First-principles data

anti-PbCl2-type Rb2S(010) surface, 10.1 Å thick film
functional: SCAN
theoretical smallest direct gap: 2.023 eV

In2GaAsSb2 (P3m1), (11-20) surface, 9.0 Å film
functional: PBEsol
theoretical smallest direct gap: 0.729 eV

AlIn2GaTe3Se (Immm, #71)
functional: r2SCAN
volume: 26.8 Å³/atom

WMo(001) surface (Imma, #74), 13.5 Å thick film
functional: PBEsol
work function: 4.78 eV

Fe2Pd3Pt3 (Fmm2, #42)
functional: PBE
density: 14.30 g/cm³
mean distance to the nearest neighbour: 2.711 Å
lattice constant a: 5.504 Å
lattice constant b: 7.670 Å
lattice constant c: 11.18 Å
mean distance from Pd to its 12 nearest neighbours: 2.766 Å

Ga3AlN2P2(010) surface (Cm, #8), 3.5 Å thick film
functional: r²SCAN+D3(BJ)
theoretical smallest direct gap: 3.086 eV

MnFeNi2(100) surface (I-4m2, #119), 5.3 Å thick film
functional: PBEsol
remark: doubtful: it includes the strain energy of another functional's geometry
surface energy: 2.83 J/m2

SiO2, (001) film, about 9 Å thick
functional: RPBE+D3
electron affinity: 3.67 eV

PtNiGe2 (Pmn21), (100) surface, 7.3 Å film
functional: SevenNet-0 (machine-learned potential)
surface energy: 0.86 J/m2

TlBi(110) surface (F-43m, #216), 14.5 Å thick film
functional: PBEsol
remark: doubtful: the cells may differ in a second way, such as a distortion that only some of them made, so their differences needn't come from the stated change
surface energy: 0.23 J/m2

GaAl3P2As2 (Pm, #6)
functional: r2SCAN
theoretical widest gap near the Fermi level: 1.823 eV
theoretical gap between filled and empty levels: 1.823 eV

Ga6TeS2Se3 (P321, #150)
functional: LDA
theoretical band gap: 0.80 eV

CoPtNi(100) surface (P4/nmm, #129), 6.6 Å thick film
functional: PBEsol
work function: 4.76 eV

Ti2VS4Se2 (P3m1), Sb substituting for Se (site 2 of 2), 1 in 8
functional: PBE+D3(BJ)
lattice constant a: 3.344 Å
lattice constant c: 17.01 Å
mean distance from the doped site to its 3 nearest neighbours: 2.869 Å
change in volume per atom: 0.157 %

PtTeS, sheet
functional: PBE
remark: doubtful: the cell and its end members may not have kept one structure
energy of mixing from PtTe2 and PtS2 as such sheets: 39.56 meV/atom

Al4N3F3 (C2, #5)
functional: r2SCAN
mean electron mass: 0.36 m_e

LiNiOS(11-20) surface (R3m, #160), 9.1 Å thick film
functional: PBE+U
work function: 4.71 eV

Sn2SSe (Pmn21, #31)
functional: LDA
volume: 24.4 Å³/atom

alpha-CuInSe2(110) surface, 6.1 Å thick film
functional: PBEsol
ionization energy: 5.16 eV
experiment: CuInSe2 (I-42d): ionisation energy = 5.65 eV (single crystal, (011) face, photoelectron spectroscopy)

Hf2PtNiGe2 (R3m, #160)
functional: SevenNet-0 (machine-learned potential)
remark: without LO-TO splitting
top optical phonon: 202 cm-1

Li3Ag (Fm-3m), neutral Li vacancy (next to 8 Li), 32-atom cell, Ag-rich
functional: vdW-DF-cx
defect formation energy: 0.27 eV

Y4O4BrCl3 (I4mm, #107)
functional: SevenNet-0 (machine-learned potential)
energy of formation: -3.08 eV/atom

In3AlGa2N6 (P31m), (10-10) surface, 5.1 Å film
functional: HSE06@PBE
ionization energy: 6.05 eV

PbSnI4 (P2/m), sheet, 2 layers
functional: PBE+D3(BJ)
mean distance to the nearest neighbour: 3.197 Å
height between the outermost atoms: 10.83 Å
mean spacing of the layers: 7.017 Å